Computed values

- CsCrF6 (R-3m): r²SCAN+U shifted to the HSE06 gap long-wavelength refractive index 1.63, electronic part of the relative permittivity (ε$_{el}$) 2.65, 589 nm refractive index 1.67, optical anisotropy Δn in the long-wavelength limit 0.008, optical birefringence at 589 nm 0.011, ν$_d$ 21
- PbAs$_2$O$_6$ (P6$_3$/mcm, No. 193): r²SCAN shifted to the HSE06 gap long-wavelength refractive index 1.99, electronic part of the relative permittivity (ε$_{el}$) 3.98, 589 nm refractive index 2.04, optical anisotropy Δn in the long-wavelength limit 0.024, optical birefringence at 589 nm 0.030, ν$_d$ 32; vs observed: PbAs2O6 (P-31m): refractive index = 2.2 (average index)
- CsBiSe2 (R3m): r²SCAN+rVV10 shifted to the HSE06 gap long-wavelength refractive index 2.93, electronic part of the relative permittivity (ε$_{el}$) 8.60, 589 nm refractive index 3.48, optical anisotropy Δn in the long-wavelength limit 0.232, optical birefringence at 589 nm 0.468, direct absorption onset at α = 1 μm⁻¹ 2.26 eV
- Na$_3$YCr$_2$S$_6$ (C2/m, No. 12): r²SCAN shifted to the HSE06 gap long-wavelength refractive index 2.42, electronic part of the relative permittivity (ε$_{el}$) 5.87, 589 nm refractive index 2.62, optical anisotropy Δn in the long-wavelength limit 0.201, optical birefringence at 589 nm 0.286, ν$_d$ 7.7
- NaY(PO$_4$)F (C2/m, No. 12): r²SCAN shifted to the HSE06 gap long-wavelength refractive index 1.64, electronic part of the relative permittivity (ε$_{el}$) 2.69, 589 nm refractive index 1.65, optical anisotropy Δn in the long-wavelength limit 0.024, optical birefringence at 589 nm 0.025, ν$_d$ 72
- monoclinic IrI2Cl (C2/m): r²SCAN+rVV10 shifted to the HSE06 gap long-wavelength refractive index 2.49, electronic part of the relative permittivity (ε$_{el}$) 6.18, 589 nm refractive index 2.71, optical anisotropy Δn in the long-wavelength limit 0.357, optical birefringence at 589 nm 0.490, direct absorption onset at α = 1 μm⁻¹ 2.72 eV
- CuFe$_3$(PO$_4$)$_4$ (Pm, No. 6): r²SCAN+U shifted to the HSE06 gap long-wavelength refractive index 2.06, electronic part of the relative permittivity (ε$_{el}$) 4.25, 589 nm refractive index 2.11, optical anisotropy Δn in the long-wavelength limit 0.377, optical birefringence at 589 nm 0.813, direct absorption onset at α = 1 μm⁻¹ 1.63 eV
- Al(SeH)Se (Pm, No. 6): r²SCAN+rVV10 shifted to the HSE06 gap long-wavelength refractive index 2.21, electronic part of the relative permittivity (ε$_{el}$) 4.89, 589 nm refractive index 2.30, optical anisotropy Δn in the long-wavelength limit 0.069, optical birefringence at 589 nm 0.088, ν$_d$ 19
- Fr$_2$NbBr$_4$Cl$_2$ (I4/mmm, No. 139): r²SCAN+rVV10 shifted to the HSE06 gap long-wavelength refractive index 1.91, electronic part of the relative permittivity (ε$_{el}$) 3.63, 589 nm refractive index 1.97, optical anisotropy Δn in the long-wavelength limit 0.008, optical birefringence at 589 nm 0.034, direct absorption onset at α = 1 μm⁻¹ 1.77 eV
- ZnInAlO$_4$ (Cmcm, No. 63): r²SCAN shifted to the HSE06 gap long-wavelength refractive index 1.84, electronic part of the relative permittivity (ε$_{el}$) 3.39, 589 nm refractive index 1.87, optical anisotropy Δn in the long-wavelength limit 0.031, optical birefringence at 589 nm 0.028, ν$_d$ 37
- Cs4Na2BiP (P-6m2): r²SCAN shifted to the HSE06 gap with spin–orbit coupling long-wavelength refractive index 2.83, electronic part of the relative permittivity (ε$_{el}$) 8.02, 589 nm refractive index 2.59, optical anisotropy Δn in the long-wavelength limit 0.174, optical birefringence at 589 nm 0.183, direct absorption onset at α = 1 μm⁻¹ 0.81 eV
- Rb$_3$PmF$_6$ (P2$_1$/c, No. 14): r²SCAN shifted to the HSE06 gap long-wavelength refractive index 1.42, electronic part of the relative permittivity (ε$_{el}$) 2.02, 589 nm refractive index 1.43, optical anisotropy Δn in the long-wavelength limit 0.005, optical birefringence at 589 nm 0.005, ν$_d$ 91
- LiRhP$_2$O$_7$ (P2$_1$, No. 4): r²SCAN shifted to the HSE06 gap long-wavelength refractive index 1.79, electronic part of the relative permittivity (ε$_{el}$) 3.21, 589 nm refractive index 1.83, optical anisotropy Δn in the long-wavelength limit 0.072, optical birefringence at 589 nm 0.092, ν$_d$ 26
- Li$_2$AuNpO$_6$ (C2/m, No. 12): r²SCAN shifted to the HSE06 gap long-wavelength refractive index 2.28, electronic part of the relative permittivity (ε$_{el}$) 5.22, 589 nm refractive index 2.48, optical anisotropy Δn in the long-wavelength limit 0.295, optical birefringence at 589 nm 0.434, direct absorption onset at α = 1 μm⁻¹ 2.30 eV
- Ba$_2$MnPdO$_6$ (R-3m, No. 166): r²SCAN+U shifted to the HSE06 gap long-wavelength refractive index 2.69, electronic part of the relative permittivity (ε$_{el}$) 7.22, 589 nm refractive index 3.29, optical anisotropy Δn in the long-wavelength limit 0.048, optical birefringence at 589 nm 0.396, direct absorption onset at α = 1 μm⁻¹ 1.73 eV
- K$_2$Y(CO$_3$)(PO$_4$) (P2$_1$/m, No. 11): r²SCAN shifted to the HSE06 gap long-wavelength refractive index 1.54, electronic part of the relative permittivity (ε$_{el}$) 2.36, 589 nm refractive index 1.55, optical anisotropy Δn in the long-wavelength limit 0.069, optical birefringence at 589 nm 0.073, ν$_d$ 65
- ZnSc$_2$F$_8$ (C2/m, No. 12): r²SCAN shifted to the HSE06 gap long-wavelength refractive index 1.52, electronic part of the relative permittivity (ε$_{el}$) 2.31, 589 nm refractive index 1.53, optical anisotropy Δn in the long-wavelength limit 0.056, optical birefringence at 589 nm 0.058, ν$_d$ 82
- Na$_2$PmYF$_8$ (I-4m2, No. 119): r²SCAN shifted to the HSE06 gap long-wavelength refractive index 1.47, electronic part of the relative permittivity (ε$_{el}$) 2.15, 589 nm refractive index 1.47, optical anisotropy Δn in the long-wavelength limit 0.007, optical birefringence at 589 nm 0.008, ν$_d$ 96
- Ca$_5$PbS$_6$ (C2/m, No. 12): r²SCAN shifted to the HSE06 gap long-wavelength refractive index 2.29, electronic part of the relative permittivity (ε$_{el}$) 5.24, 589 nm refractive index 2.40, optical anisotropy Δn in the long-wavelength limit 0.003, optical birefringence at 589 nm 0.004, ν$_d$ 17
- Rb2PbHgO4 (C2): r²SCAN shifted to the HSE06 gap long-wavelength refractive index 1.99, electronic part of the relative permittivity (ε$_{el}$) 3.95, 589 nm refractive index 2.10, optical anisotropy Δn in the long-wavelength limit 0.240, optical birefringence at 589 nm 0.255, direct absorption onset at α = 1 μm⁻¹ 2.82 eV
- AlVO4-type AlPO4 (P-1): r²SCAN shifted to the HSE06 gap long-wavelength refractive index 1.63, electronic part of the relative permittivity (ε$_{el}$) 2.64, 589 nm refractive index 1.64, optical anisotropy Δn in the long-wavelength limit 0.025, optical birefringence at 589 nm 0.026, ν$_d$ 95; vs observed: AlPO4 (P3221): electronic permittivity = 2.35 (along c, optical value quoted from Weber's handbook); AlPO4 (berlinite, P3121): refractive index = 1.524 (at 589 nm)
- Sr$_2$LaCu$_2$GaO$_7$ (Ima2, No. 46): r²SCAN shifted to the HSE06 gap long-wavelength refractive index 2.14, electronic part of the relative permittivity (ε$_{el}$) 4.56, 589 nm refractive index 2.28, optical anisotropy Δn in the long-wavelength limit 0.307, optical birefringence at 589 nm 0.445, ν$_d$ 8.6
- Li$_4$Tb$_3$ErS$_8$ (R-3m, No. 166): r²SCAN shifted to the HSE06 gap long-wavelength refractive index 2.33, electronic part of the relative permittivity (ε$_{el}$) 5.45, 589 nm refractive index 2.45, optical anisotropy Δn in the long-wavelength limit 0.098, optical birefringence at 589 nm 0.120, ν$_d$ 15
- Sb$_2$XeF$_{14}$ (P-1, No. 2): r²SCAN+rVV10 shifted to the HSE06 gap long-wavelength refractive index 1.55, electronic part of the relative permittivity (ε$_{el}$) 2.39, 589 nm refractive index 1.56, optical anisotropy Δn in the long-wavelength limit 0.164, optical birefringence at 589 nm 0.175, ν$_d$ 44
- RuS$_3$Cl$_8$ (P-1, No. 2): r²SCAN+rVV10 shifted to the HSE06 gap long-wavelength refractive index 2.20, electronic part of the relative permittivity (ε$_{el}$) 4.84, 589 nm refractive index 2.34, optical anisotropy Δn in the long-wavelength limit 0.088, optical birefringence at 589 nm 0.114, ν$_d$ 11
- RaAl$_2$O(BO$_3$)$_2$ (R32, No. 155): r²SCAN shifted to the HSE06 gap long-wavelength refractive index 1.54, electronic part of the relative permittivity (ε$_{el}$) 2.38, 589 nm refractive index 1.56, optical anisotropy Δn in the long-wavelength limit 0.045, optical birefringence at 589 nm 0.047, ν$_d$ 71
- K2BaCeF8 (I-4m2): r²SCAN shifted to the HSE06 gap long-wavelength refractive index 1.53, electronic part of the relative permittivity (ε$_{el}$) 2.33, 589 nm refractive index 1.55, optical anisotropy Δn in the long-wavelength limit 0.007, optical birefringence at 589 nm 0.008, ν$_d$ 37
- Na$_2$LiAlAs$_2$ (Cmce, No. 64): r²SCAN shifted to the HSE06 gap long-wavelength refractive index 2.70, electronic part of the relative permittivity (ε$_{el}$) 7.29, 589 nm refractive index 3.09, optical anisotropy Δn in the long-wavelength limit 0.104, optical birefringence at 589 nm 0.238, direct absorption onset at α = 1 μm⁻¹ 2.15 eV
- TeBr$_2$ (P1, No. 1): r²SCAN shifted to the HSE06 gap with spin–orbit coupling long-wavelength refractive index 2.91, electronic part of the relative permittivity (ε$_{el}$) 8.46, 589 nm refractive index 3.30, optical anisotropy Δn in the long-wavelength limit 0.418, optical birefringence at 589 nm 0.313, direct absorption onset at α = 1 μm⁻¹ 1.61 eV
- P4O8 (C2/c): r²SCAN+rVV10 shifted to the HSE06 gap long-wavelength refractive index 1.69, electronic part of the relative permittivity (ε$_{el}$) 2.86, 589 nm refractive index 1.71, optical anisotropy Δn in the long-wavelength limit 0.079, optical birefringence at 589 nm 0.084, ν$_d$ 49
- BaSe2S (P-421m): r²SCAN+rVV10 shifted to the HSE06 gap long-wavelength refractive index 2.55, electronic part of the relative permittivity (ε$_{el}$) 6.50, 589 nm refractive index 2.81, optical anisotropy Δn in the long-wavelength limit 0.171, optical birefringence at 589 nm 0.283, direct absorption onset at α = 1 μm⁻¹ 2.21 eV
- RbCrUO$_6$(NO$_3$) (P2$_1$/c, No. 14): r²SCAN shifted to the HSE06 gap long-wavelength refractive index 1.82, electronic part of the relative permittivity (ε$_{el}$) 3.33, 589 nm refractive index 1.88, optical anisotropy Δn in the long-wavelength limit 0.030, optical birefringence at 589 nm 0.047, ν$_d$ 19